First-principles data

At the r²SCAN level, Sn5SSe2Te2 [R3m, rhombohedral] (remark: without LO-TO splitting) shows a highest Γ-point phonon frequency of 197 cm-1.

At the GAM level, chalcopyrite zinc silicon nitride (-1% biaxial strain in the (110) plane) shows an average high-frequency dielectric constant of 4.826 and a mean long-wavelength refractive index of 2.197. As measured, ZnSiN2 (Pna21) has a refractive index of 2.18 (film, at 676.4 nm, in the basal plane, TM guided mode, assumed to be n_y).

According to GGA-PBEsol, W2Ti3C5 [P-6m2] has a calculated bandgap energy of 0.00 eV.

According to optB88-vdW, LaBr2 [R3m] (+1.2% biaxial strain in the (0001) plane) has a calculated bandgap energy of 0.00 eV.

According to HSE06, Mo2Si [I4/mcm] has a lowest zone-center optical phonon frequency (negative if imaginary) of 130.9 cm-1.

At the B3PW91 level, CdBeSe2 [P-4m2, tetragonal] (+1% biaxial strain in the (001) plane, other dimensions held) shows a calculated minimum direct energy gap of 2.767 eV.

According to PET-MAD-S 1.6 (machine-learned potential), HfTa2W3 [Amm2] has a lowest zone-center optical phonon frequency (negative if imaginary) of 84.05 cm-1.

According to PBEsol+D3, Ca2LiPO [P4/mmm, tetragonal] has a calculated bandgap energy of 0.32 eV.

At the r²SCAN level, RhTa [P4/nmm, tetragonal] shows a density of states N(E) averaged over approximately EF ± 0.2 eV of 0.801 states/eV per atom, a mean carrier speed at the Fermi energy of 3.503 10⁵ m/s, an orientationally averaged unscreened plasma frequency of 5.527 eV, a Drude plasma frequency for light polarized in the basal plane of 6.254 eV, a c-axis Drude plasma frequency of 3.663 eV and a ρ0λ averaged over transport directions of 8.388 10⁻¹⁶ Ω m².

According to r2SCAN+SOC, Lu2N [R-3m, rhombohedral] has a volume per atom of 18.4 Å3/atom.

At the r²SCAN level, GaInAg2O4 [R-3m, rhombohedral] (1 + 1 superlattice) shows a volume per atom of 13.3 Å3/atom.

According to HSE06, rock-salt TiN [Fm-3m] (+2.4% shear strain between [001] and [110]) has a calculated bandgap energy of 0.00 eV. Experiment gives unstrained TiN (rock-salt (B1), Fm-3m) a band gap of 0 eV (a metal, no gap).

At the r2SCAN+D4 level, CuNaC2 [P4/mmm, tetragonal] (-1% biaxial strain in the (110) plane) shows a lowest zone-center optical phonon frequency (negative if imaginary) of 100.9 cm-1.

At the r2SCAN+D3(BJ) level, AlTlPAs [P-4m2, tetragonal] shows a reciprocal of the direction-averaged inverse hole effective mass of 0.122 mₑ.

At the GGA-PBEsol level, C15 Cr2Ti (+2.25% shear strain between [001] and [110]) shows a lowest zone-center optical phonon frequency (negative if imaginary) of 233.3 cm-1.

According to HSE06, HfSn2GeP4 [Cm, monoclinic] has a calculated minimum direct energy gap of 1.253 eV.

According to r²SCAN, half-Heusler AlLiGe has a volume per atom of 17.7 Å3/atom. In the lab, it shows a volume of 17.81 Å³/atom (293 K, diffraction).

At the GGA-PBEsol level, Pb3Hf2ZrO9 [P3m1] shows a reciprocal of the direction-averaged inverse hole effective mass of 0.880 mₑ, a G_VRH of 60.30 GPa, a polycrystalline Young's modulus (Hill) of 157.7 GPa, an elastic modulus C11 of 245.5 GPa and an elastic modulus C12 of 105.8 GPa.

At the r²SCAN level, Ge3Sb2S6 [R3m, rhombohedral] shows a density of states N(E) averaged over approximately EF ± 0.4 eV of 0.155 states/eV per atom.

According to HSE06, BiZn4CsAs2 [P4/mmm, tetragonal] (-1% uniaxial strain along [001]) has a volume per atom of 25.7 Å3/atom.

According to r²SCAN, CuPtW [P4/nmm, tetragonal] (remark: without LO-TO splitting) has a highest Γ-point phonon frequency of 231 cm-1.

At the GGA-PBEsol level, cadmium diarsenide [I4_122, tetragonal] (-1.5% biaxial strain in the (110) plane) shows a lowest zone-center optical phonon frequency (negative if imaginary) of 46.48 cm-1.

At the rVV10 level, SnTiS3Se [Cm, monoclinic] shows a calculated bandgap energy of 0.00 eV.

According to PBEsol+DMFT, TaPd2In [P4/mmm] has a max. long-lived d moment (PM state) of 0.019 μB, a maximum instantaneous local moment of a d shell of 0.743 μB and a quasiparticle mass enhancement 1/Z of 1.011.

According to r²SCAN, RhMgSb [F-43m, cubic] has an a-axis length of 6.202 Å, a density ρ of 6.933 g cm⁻³ and an average nearest-neighbor distance of 2.685 Å.

At the LDA level, AlCuW [Imma, orthorhombic] (remark: doubtful: it includes the strain energy of another functional's geometry) shows an enthalpy of formation of -0.11 eV/atom.

According to HSE06, Ru2Si [P-62m, hexagonal] has a calculated bandgap energy of 0.00 eV.

At the OFR2 level, Co3PtRu2Ta2 [C2/m, monoclinic] shows an enthalpy of formation of -0.27 eV/atom.

According to r2SCAN+D3(BJ), HgRbCsGeSe4 [I-4, tetragonal] has a reciprocal of the direction-averaged inverse hole effective mass of 0.957 mₑ.

At the SevenNet-l3i5 (machine-learned potential) level, Bi2AuGa [R3m, rhombohedral] shows an enthalpy of formation of 0.11 eV/atom.

According to r²SCAN, ZnIn2Ba3 [P4/mmm, tetragonal] (remark: doubtful: the cell may not be fully relaxed) has a Drude plasma frequency for light polarized in the basal plane of 4.004 eV, a c-axis Drude plasma frequency of 3.828 eV, a ρ0λ averaged over transport directions of 17.06 10⁻¹⁶ Ω m², an in-plane ρλ product of 16.67 10⁻¹⁶ Ω m² and a ρλ figure of merit for c-axis transport of 17.89 10⁻¹⁶ Ω m².

At the r2SCAN+SOC level, Zn3Sc [Pm-3m, cubic] shows a volume per atom of 16.4 Å3/atom.